Calculated properties

Co₂ZrGe₂ in I4/mmm; HSE06; calculated band gap: 0.0 eV
CaMgAu₄In₂(11-20) surface in R-3m, slab thickness = 7.1 Å; HSE06; calculated band gap: 0.0 eV
LaOs₂Cu₂C in P4/mmm; HSEsol+SOC; calculated band gap: 0.0 eV
CsGaH₄(100) surface in Pnma, slab thickness = 9.9 Å; PBEsol (remark: doubtful: the cells may differ in a second way, such as a distortion that only some of them made, so their differences needn't come from the stated change); calculated band gap: 4.5 eV
PtGeSb(001) surface in P2₁/c, slab thickness = 8.8 Å; HSE06; calculated band gap: 0.0 eV
Ba3Ag2Au2In2 in Cm; r²SCAN; calculated band gap: 0.0 eV
ZrTiGe₂Te₂ in P4mm; HISS; calculated band gap: 0.0 eV
NbPdGa(110) surface in I4mm, slab thickness = 10.2 Å; HSE06; calculated band gap: 0.0 eV
Hg2Cd3S3Te2 in Cm; r²SCAN; calculated band gap: 0.0 eV
Ag3CuIn in Pnma, (100) surface, 10.5 Å film; PBEsol; calculated band gap: 0.0 eV
Co₈Au(001) surface in I4/mmm, slab thickness = 5.3 Å; r²SCAN; calculated band gap: 0.0 eV
YTaN2O in Pmc21, (010) surface, 18.4 Å film; LDA; calculated band gap: 2.2 eV [experiment: bulk YTaN2O (alloy, Pnma): band gap 2.1 eV (diffuse reflectance)]